{"formula": "rhombohedral ordered Mg0.5Zn0.5O", "sg": "R-3m, no. 166", "experiment": "Mg0.5Zn0.5O (alloy, P63mc): band gap 4.5 eV (film)", "xc": "LDA", "calculated band gap [eV]": 2.61}
{"formula": "tetragonal PtCo2Ir(100)", "sg": "I-4m2, no. 119", "case": "film thickness 7.3 Å", "xc": "PBEsol", "work function φ [eV]": 5.18}
{"formula": "chalcopyrite GaCuSe2(110)", "case": "film thickness 5.9 Å", "xc": "MS2", "ionisation energy [eV]": 5.38}
{"formula": "orthorhombic TiGeO4(100)", "sg": "Cmmm, no. 65", "case": "film thickness 6.4 Å", "xc": "RPBE", "ionisation energy [eV]": 7.58}
{"formula": "Mn5Si3-type Y5Si3", "xc": "optB88-vdW", "electronic density of states near the Fermi level (within about 0.4 eV) [states/eV per atom]": 0.664}
{"formula": "fluorite-type Al2Pt", "experiment": "formation enthalpy -252 kJ/mol (quoted from the de Boer and Pretorius compilations)", "xc": "MS2", "remark": "doubtful: it includes the strain energy of another functional's geometry", "formation enthalpy [eV/atom]": -0.83}
{"formula": "ThCr2Si2-type BaRu2As2", "sg": "I4/mmm", "xc": "r²SCAN", "electronic density of states near the Fermi level (within about 0.4 eV) [states/eV per atom]": 0.363}
{"formula": "tetragonal CaRb2H4(001)", "sg": "I4/mmm, no. 139", "case": "film thickness 14.6 Å", "xc": "PBEsol", "slab thickness between the outermost nuclei [angstrom]": 11.87, "shortest nearest-neighbor distance [angstrom]": 2.220}